Calculated properties

When BiTe (P-3m1) is measured, the volume is 33.94 Å³/atom (diffraction). According to GFN1-xTB (tight binding), tsumoite (BiTe) has a mean atomic volume of 30.9 A^3/atom.

According to PBE, ZrTi₃O₈ [C222] (+2.4% biaxial strain in the (100) plane) has an average electron effective mass of 0.68 m₀.

At the PET-OMat-S (machine-learned potential) level, MnSnTi₂O₆ [R3] shows an incompressibility of 116 GPa.

At the r2SCAN level, half-Heusler ScPtSb shows a frequency of the lowest Γ-point optical mode (negative values denote imaginary frequencies) of 153.7 cm⁻¹.

At the PBEsol level, ScIn₂BN₄ [C2/m] shows an average electron effective mass of 0.13 m₀.

At the non-SCC DFTB (tight binding) level, rutile-type SiO₂ (+3% uniaxial strain along [100]) shows an energy difference ΔE with respect to the unstrained lattice of 7.206 meV atom⁻¹ and an axial stress under uniaxial loading (tensile positive) of 10.90 GPa.

At the RPBE level, AuNiO₂ [P6₃/mmc] shows a density of states within about 0.2 eV of the Fermi energy of 0.468 states/eV per atom, a spin polarization ratio near the Fermi energy of 88.77 % and a maximum spin magnetic moment on a single atom of 0.892 μB.

According to PBEsol, TiNbRu₂ [Fm3̄m] has a frequency of the lowest Γ-point optical mode (negative values denote imaginary frequencies) of 177.7 cm⁻¹.

At the PBE+U level, Cu₂ScAlO₄ [P3̄m1] shows a frequency of the lowest Γ-point optical mode (negative values denote imaginary frequencies) of 48.21 cm⁻¹.

At the PBE level, Ba₂TiRuO₆ [Fm3̄m] (+1.5% shear strain between [110] and [001]) shows a density of states within about 0.2 eV of the Fermi energy of 0.246 states/eV per atom, a spin polarization ratio near the Fermi energy of -85.71 %, a maximum spin magnetic moment on a single atom of 1.348 μB, an energy difference ΔE with respect to the unstrained lattice of 0.906 meV atom⁻¹ and a shear component of the stress tensor of 1.487 GPa.

According to PBEsol, InGaP₂ [Pmn2₁] (-2% uniaxial strain along [100]) has a maximum first-shell bond length around indium of 2.543 angstrom and a mean lateral strain ε_lat of 0.493 %.

At the MACE-MPA-0 (machine-learned potential) level, an ultrathin sheet of MgH₂O₂ shows a mean in-plane stiffness (2D Young's modulus) of 68.19 N/m.